Simulation summary

- ordered Ga0.125Al0.875 in R-3m: LDA cell parameter a 2.811 angstrom, lattice parameter c 55.81 angstrom, density 3.373 g/cm3, mean nearest-neighbour (NN) spacing 2.811 angstrom, min. internuclear distance 2.811 angstrom
- ordered Sn0.5Si0.5O2 in C2221: GGA-PBE cell parameter a 7.422 angstrom, b lattice parameter 7.430 angstrom, lattice parameter c 7.563 angstrom, density 3.357 g/cm3, mean nearest-neighbour (NN) spacing 1.693 angstrom, min. internuclear distance 1.639 angstrom
- In2GaAs3 in P3m1: GGA-PBEsol cell parameter a 4.192 angstrom, lattice parameter c 20.82 angstrom
- MnCoGe in P63/mmc: GGA-PBEsol cell parameter a 4.023 angstrom, lattice parameter c 5.028 angstrom, density 8.787 g/cm3, mean nearest-neighbour (NN) spacing 2.387 angstrom, min. internuclear distance 2.323 angstrom [lab value: a = 4.067, c = 5.284 Å (neutron diffraction)]
- B2 nickel monoaluminide in Pm-3m: GGA-PBE cell parameter a 2.893 angstrom [lab value: a = 2.882 Å (B2)]
- ordered GaTe0.125Se0.875 in P3m1: PBE+D3(BJ) cell parameter a 3.818 angstrom, lattice parameter c 32.03 angstrom
- Sb4S3SeTe2, Pb substituting for Sb (site 3 of 4) in a sheet, 1 in 16: GGA-PBEsol cell parameter a 4.001 angstrom, b lattice parameter 6.974 angstrom, distance between the outermost atomic planes 7.073 angstrom, average distance from the impurity site to the 6 nearest atoms 3.072 angstrom, per-atom area change ΔA/A_0 -0.063 %
- In3GaSe2S2 in P3m1, with +1.5% equibiaxial strain applied parallel to (0001): PBE+D3(BJ) cell parameter a 3.942 angstrom, lattice parameter c 16.04 angstrom
- CdI2-type tin diselenide: PBE+D3(BJ) cell parameter a 3.840 angstrom, lattice parameter c 6.007 angstrom, density 5.988 g/cm3, mean nearest-neighbour (NN) spacing 2.730 angstrom, average nearest-neighbor distance around Sn (CN = 6) 2.730 angstrom [lab value: a = 3.811, c = 6.141 Å (diffraction), density 6.01 g/cm³ (trigonal)]
- SbGaSe2Te in R3m, Pb replacing Sb, 1 in every 7 substituted: PBE+D3(BJ) cell parameter a 3.925 angstrom, lattice parameter c 28.24 angstrom, average distance from the impurity site to the 6 nearest atoms 3.025 angstrom, relative change in volume per atom 0.498 %
- δ′-dititanium nitride in I41/amd, C replacing N, 25% C doping: GGA-PBEsol cell parameter a 4.131 angstrom, lattice parameter c 8.793 angstrom, average distance from the impurity site to the 6 nearest atoms 2.072 angstrom, relative change in volume per atom 1.425 %
- Ti2CoNi3Si6 in Amm2: GGA-PBEsol cell parameter a 3.833 angstrom, b lattice parameter 11.05 angstrom, lattice parameter c 7.699 angstrom
- HgSiN2 in R3m, In replacing Si, 1 in every 7 substituted: GGA-PBEsol cell parameter a 3.157 angstrom, lattice parameter c 17.73 angstrom, mean shortest interatomic distance from the doping site 2.043 angstrom, relative change in volume per atom 3.061 %
- W2MoS6 in P1, Nb replacing Mo, 1 in every 4 substituted: PBE+D3(BJ) cell parameter a 3.174 angstrom, b lattice parameter 6.221 angstrom, lattice parameter c 8.405 angstrom, average distance from the impurity site to the 6 nearest atoms 2.443 angstrom, relative change in volume per atom -0.217 %
- CoPtSi4 in R-3m, Al substituting for Co, 1 in 4: GGA-PBE cell parameter a 3.998 angstrom, lattice parameter c 19.70 angstrom, average distance from the impurity site to the 8 nearest atoms 2.564 angstrom, relative change in volume per atom 4.515 %
- Au2InGa2 in P63/mmc, Cd replacing In, 1 in every 6 substituted: r²SCAN cell parameter a 4.215 angstrom, lattice parameter c 13.07 angstrom, average distance from the impurity site to the 6 nearest atoms 2.856 angstrom, relative change in volume per atom -0.162 %